## Y<sub>2</sub>LaCaTe<sub>4</sub> (space group Imma, no. 74), Imma configuration, 46% heteroatomic pairs
TM results
computed band gap: 0.00 eV

## Mg3HgS3Se (space group Amm2)
DFT-PBEsol results
bulk modulus: 56 GPa

## SnPbMg2Se2Te2 (space group P3m1)
DFT (LDA) results
hole mass (harmonic mean over directions): 0.504 m_e

## rutile SnO2 (space group P42/mnm)
rigid-ion Morse (force field) results
volume: 12.0 Å³/atom
experiment: volume 11.92 Å³/atom (diffraction)

## PdTl<sub>2</sub>F<sub>3</sub>I (space group Amm2, no. 38)
DFT-HSE06 results
formation energy: -1.41 eV/atom

## Sc4PdCu2Ga (space group R-3m), +1% biaxial strain in the (11-20) plane, other dimensions held
DFT-r2SCAN results
mean distance to the nearest neighbour: 2.835 Å
shortest distance from Cu to its first shell of neighbours: 2.822 Å
longest distance from Cu to its first shell of neighbours: 3.349 Å

## Sn<sub>5</sub>Si<sub>3</sub> (space group P-4m2, no. 115)
DFT-PBEsol results
elastic constant C33: 77.38 GPa
elastic constant C44: 34.44 GPa
Poisson's ratio (Hill average): 0.298
Vickers hardness (empirical estimate): 3.884 GPa
longitudinal speed of sound in a polycrystal: 4.255 km/s
transverse speed of sound in a polycrystal: 2.281 km/s

## Al<sub>3</sub>Ga<sub>5</sub>Te<sub>3</sub>Se<sub>5</sub> (space group P3m1, no. 156)
rev-vdW-DF2 results
electron effective mass: 0.12 m_e

## RuGe<sub>2</sub> (space group C2/m, no. 12)
DFT-r2SCAN results
computed band gap: 0.00 eV

## Ni5GaAs (space group P4/mmm)
SevenNet-0 (machine-learned potential) results
lowest optical phonon at the zone centre (negative if imaginary): 116.2 cm⁻¹

## VFe2Pd6 (space group Fmmm), -3% uniaxial strain along [001]
DFT-PBEsol results
remark: doubtful
lattice constant a: 3.882 Å
lattice constant b: 11.34 Å
lattice constant c: 11.15 Å
density: 10.84 g/cm³
mean distance to the nearest neighbour: 2.581 Å
shortest distance from Pd to its first shell of neighbours: 2.580 Å

## Cu<sub>2</sub>ScO<sub>4</sub> (space group I4<sub>1</sub>/a, no. 88)
DFT-PBEsol results
bulk modulus: 185 GPa